First-principles data

GW (G0W0@PBE) gives KNaSbNbO₆ in F-43m ((110)-plane biaxial strain: +3%, cell clamped out of plane) a computed minimum direct energy gap of 2.974 eV.
HSE06@PBE predicts that MgPbO₂ in P4/nmm ([001] axis strained uniaxially by -0.8%) has a computed minimum direct energy gap of 2.842 eV.
HSE06@PBE gives GaAl3B2N6 in P3m1 a computed minimum direct energy gap of 4.689 eV.
DFT (PBE) gives cubic perovskite rubidium trifluorocadmate (using the KCdF₃ cell parameters) a computed minimum direct energy gap of 4.859 eV.
HSEsol gives In3AlGa2P3As3 in P31m (-1% biaxial strain in the (0001) plane) a computed minimum direct energy gap of 0.643 eV.
GFN1-xTB (tight binding) predicts that 6H-carborundum has a computed minimum direct energy gap of 2.961 eV. In the lab, SiC (3C, F-43m) shows a smallest direct gap of 6.0 eV (298 K).
DFT (PBEsol) gives In₃GaP₄ in P3m1 ([1-100] axis strained uniaxially by -1%) a computed minimum direct energy gap of 0.354 eV. Experimentally, In0.75Ga0.25P (P63mc) has a band gap of 1.6 eV (nanostructure, 10 K, photoluminescence assigned to band-to-band emission).
revPBE gives Be₄La₂YScO₁₀ in P1 ([001] axis strained uniaxially by -1%) a computed minimum direct energy gap of 4.318 eV.
hybrid DFT (HSE06) gives a nanosheet of Hf₃ZrSe₄Te₄ (in-plane strain: +3%, biaxial) a computed minimum direct energy gap of 0.744 eV.
DFT-LDA gives vacancy-ordered double perovskite cesium hexachlorotellurate(IV) a computed minimum direct energy gap of 2.733 eV.
HSE06@PBE predicts that PbCaHf₂O₆ in Pmm2 (pressure: 6 GPa) has a computed minimum direct energy gap of 4.778 eV.
hybrid DFT (HSE06) gives CuAu-ordered Ga2PAs in P-4m2 a computed minimum direct energy gap of 2.014 eV. In experiments on GaP0.5As0.5 (alloy, F-43m), the smallest direct gap is 2.04 eV (polycrystal, 1e+17 carriers per cm³, 300 K, electroreflectance).
DFT-LDA predicts that WO3 in P-421m has a computed minimum direct energy gap of 0.997 eV. In the lab, WO3 (P21/c) shows a smallest direct gap of 3.5 eV (direct optical gap, photoelectrochemical).
DFT (PBEsol) gives a sheet of GeBi2Te4 a computed minimum direct energy gap of 0.558 eV.
HSE06@PBE predicts that t-zirconium(IV) oxide ((001)-plane biaxial strain: -1%) has a computed minimum direct energy gap of 6.266 eV. When ZrO2 (tetragonal, P42/nmc) is measured, the smallest direct gap is 5.87 eV (film, nanostructure, 5 nm layers in Al2O3 nanolaminate, Al2O3 absorption subtracted, optical transmission and reflection).
DFT (r2SCAN) predicts that wurtzite cuprous hydride ((10-10)-plane biaxial strain: +2%) has a computed minimum direct energy gap of 1.695 eV.
DFT (r2SCAN) gives GaAlO₃ in R-3 (pressure: 4.5 GPa) a computed minimum direct energy gap of 5.187 eV. As measured, GaAlO3 (alloy, R-3c) has a band gap of 6.45 eV (film, XPS energy-loss onset).
GLLB-SC predicts that hafnium(IV) silicate (HfSiO₄) in P2 (+1.5% [001]/[010] shear strain) has a computed minimum direct energy gap of 8.345 eV.
B3PW91 gives B1 lead monotelluride a computed minimum direct energy gap of 1.603 eV. Experimentally, it has a smallest direct gap of 0.32 eV (rocksalt, 300 K, direct).
HSE06@PBE predicts that HfSn₂O₆ in P-3m1 has a computed minimum direct energy gap of 3.744 eV.
PBEsol+D3(BJ) gives a sheet of Ca2SnSe6O a computed minimum direct energy gap of 1.569 eV.
PBE+D3(BJ) gives Mg₂Zn₂TeSe₃ in Fmm2 ((001)-plane biaxial strain: +0.75%) a computed minimum direct energy gap of 1.690 eV.
DFT (r2SCAN) predicts that Mg₆TeSeO₁₂ in R-3 has a computed minimum direct energy gap of 3.645 eV.
HSE06@PBE predicts that CaSrSn₂O₆ in Fm-3m has a computed minimum direct energy gap of 3.316 eV.